## Sr2(SO3)(SO4) (Cm)
DFT-r2SCAN results
highest phonon frequency: 1181 cm-1
highest longitudinal phonon frequency at gamma: 1181 cm-1
mean phonon frequency: 435 cm-1
Debye temperature of the mean phonon frequency: 834 K
widest phonon gap: 282 cm-1
zero point energy: 80.9 meV/atom

## rhombohedral Ni2InSbO6 (R3)
r2SCAN+U results
highest phonon frequency: 693 cm-1
mean phonon frequency: 363 cm-1
Debye temperature of the mean phonon frequency: 696 K
widest phonon gap: 24 cm-1
zero point energy: 67.5 meV/atom
isochoric specific heat at 298 K: 0.423 J/(g K)

## tetragonal Zr3Ni4Bi2Sb2 (I-42m)
DFT-r2SCAN results
highest phonon frequency: 252 cm-1
highest longitudinal phonon frequency at gamma: 252 cm-1
mean phonon frequency: 164 cm-1
Debye temperature of the mean phonon frequency: 314 K
widest phonon gap: 0 cm-1
zero point energy: 30.4 meV/atom

## monoclinic Sr2LaIrO6 (P21/c)
DFT-r2SCAN results
remark: has imaginary modes; may be too low, without LO-TO splitting
highest phonon frequency: 721 cm-1

## hexagonal CaHg2 (P6/mmm)
DFT-r2SCAN results
highest phonon frequency: 203 cm-1
mean phonon frequency: 88 cm-1
Debye temperature of the mean phonon frequency: 169 K
widest phonon gap: 0 cm-1
zero point energy: 16.4 meV/atom
isochoric specific heat at 298 K: 0.166 J/(g K)

## rhombohedral Nd4Si3S12 (R3c)
DFT-r2SCAN results
highest phonon frequency: 570 cm-1
highest longitudinal phonon frequency at gamma: 570 cm-1
mean phonon frequency: 239 cm-1
Debye temperature of the mean phonon frequency: 458 K
widest phonon gap: 93 cm-1
zero point energy: 44.4 meV/atom

## cubic YOF (F-43m)
DFT-r2SCAN results
highest phonon frequency: 564 cm-1
highest longitudinal phonon frequency at gamma: 564 cm-1
mean phonon frequency: 304 cm-1
Debye temperature of the mean phonon frequency: 584 K
widest phonon gap: 37 cm-1
zero point energy: 56.6 meV/atom

## monoclinic HfTaO3N (P21)
DFT-r2SCAN results
highest phonon frequency: 823 cm-1
highest longitudinal phonon frequency at gamma: 822 cm-1
mean phonon frequency: 394 cm-1
Debye temperature of the mean phonon frequency: 756 K
widest phonon gap: 0 cm-1
zero point energy: 73.3 meV/atom

## SrP2S6 (C2/c)
r2SCAN+rVV10 results
highest phonon frequency: 671 cm-1
highest longitudinal phonon frequency at gamma: 667 cm-1
mean phonon frequency: 257 cm-1
Debye temperature of the mean phonon frequency: 493 K
widest phonon gap: 57 cm-1
zero point energy: 47.8 meV/atom

## orthorhombic Sr3Cu2O5 (Immm)
DFT-r2SCAN results
highest phonon frequency: 566 cm-1
highest longitudinal phonon frequency at gamma: 566 cm-1
mean phonon frequency: 265 cm-1
Debye temperature of the mean phonon frequency: 509 K
widest phonon gap: 0 cm-1
zero point energy: 49.4 meV/atom

## α-Mg3As2
DFT-r2SCAN results
highest phonon frequency: 337 cm-1
mean phonon frequency: 197 cm-1
Debye temperature of the mean phonon frequency: 378 K
widest phonon gap: 0 cm-1
zero point energy: 36.6 meV/atom
isochoric specific heat at 298 K: 0.514 J/(g K)

## rhombohedral Ba7Rh(BO3)6 (R-3)
DFT-r2SCAN results
highest phonon frequency: 1346 cm-1
highest longitudinal phonon frequency at gamma: 1341 cm-1
mean phonon frequency: 445 cm-1
Debye temperature of the mean phonon frequency: 854 K
widest phonon gap: 185 cm-1
zero point energy: 82.8 meV/atom

## PbFCl-type LaSF
DFT-r2SCAN results
highest phonon frequency: 398 cm-1
highest longitudinal phonon frequency at gamma: 395 cm-1
mean phonon frequency: 198 cm-1
Debye temperature of the mean phonon frequency: 379 K
widest phonon gap: 0 cm-1
zero point energy: 36.8 meV/atom

## half-Heusler TiPtSn
DFT-r2SCAN results
highest phonon frequency: 270 cm-1
highest longitudinal phonon frequency at gamma: 239 cm-1
mean phonon frequency: 169 cm-1
Debye temperature of the mean phonon frequency: 325 K
widest phonon gap: 25 cm-1
zero point energy: 31.5 meV/atom

## orthorhombic C4H6ClLiN2 (Pca21)
r2SCAN+rVV10 results
highest phonon frequency: 3127 cm-1
mean phonon frequency: 1005 cm-1
Debye temperature of the mean phonon frequency: 1928 K
widest phonon gap: 863 cm-1
zero point energy: 187.0 meV/atom
isochoric specific heat at 298 K: 1.41 J/(g K)

## triclinic Cs4Ga2Se5 (P-1)
r2SCAN+rVV10 results
highest phonon frequency: 284 cm-1
highest longitudinal phonon frequency at gamma: 284 cm-1
mean phonon frequency: 107 cm-1
Debye temperature of the mean phonon frequency: 206 K
widest phonon gap: 26 cm-1
zero point energy: 20.0 meV/atom

## Sr2PrSbO6 (P21/c)
DFT-r2SCAN results
highest phonon frequency: 712 cm-1
mean phonon frequency: 299 cm-1
Debye temperature of the mean phonon frequency: 573 K
widest phonon gap: 54 cm-1
zero point energy: 55.6 meV/atom
isochoric specific heat at 298 K: 0.382 J/(g K)

## orthorhombic CsK2AuO2 (Pnma)
DFT-r2SCAN results
highest phonon frequency: 612 cm-1
highest longitudinal phonon frequency at gamma: 612 cm-1
mean phonon frequency: 173 cm-1
Debye temperature of the mean phonon frequency: 332 K
widest phonon gap: 228 cm-1
zero point energy: 32.2 meV/atom

## tetragonal Hg2GeSiP4 (I-4)
DFT-r2SCAN results
highest phonon frequency: 472 cm-1
highest longitudinal phonon frequency at gamma: 472 cm-1
mean phonon frequency: 232 cm-1
Debye temperature of the mean phonon frequency: 445 K
widest phonon gap: 61 cm-1
zero point energy: 43.2 meV/atom

## hexagonal Mn3CrO8 (P63mc)
r2SCAN+U results
highest phonon frequency: 715 cm-1
mean phonon frequency: 433 cm-1
Debye temperature of the mean phonon frequency: 830 K
widest phonon gap: 0 cm-1
zero point energy: 80.5 meV/atom
isochoric specific heat at 298 K: 0.602 J/(g K)

## TaV2 Laves phase (Fd-3m)
DFT-r2SCAN results
highest phonon frequency: 361 cm-1
mean phonon frequency: 187 cm-1
Debye temperature of the mean phonon frequency: 359 K
widest phonon gap: 8 cm-1
zero point energy: 34.8 meV/atom
isochoric specific heat at 298 K: 0.246 J/(g K)
experimental value: Debye temperature = 295 K (polycrystal, from elastic constants, resonant ultrasound spectroscopy)

## TlSr2NbO6 (P21/c)
DFT-r2SCAN results
highest phonon frequency: 750 cm-1
mean phonon frequency: 284 cm-1
Debye temperature of the mean phonon frequency: 544 K
widest phonon gap: 103 cm-1
zero point energy: 52.7 meV/atom
isochoric specific heat at 298 K: 0.365 J/(g K)

## alpha-SrTa2O6
DFT-r2SCAN results
highest phonon frequency: 911 cm-1
mean phonon frequency: 355 cm-1
Debye temperature of the mean phonon frequency: 681 K
widest phonon gap: 41 cm-1
zero point energy: 66.0 meV/atom
isochoric specific heat at 298 K: 0.316 J/(g K)

## CuCr2S4 (Fd-3m)
DFT-r2SCAN results
highest phonon frequency: 384 cm-1
mean phonon frequency: 236 cm-1
Debye temperature of the mean phonon frequency: 453 K
widest phonon gap: 30 cm-1
zero point energy: 44.0 meV/atom
isochoric specific heat at 298 K: 0.524 J/(g K)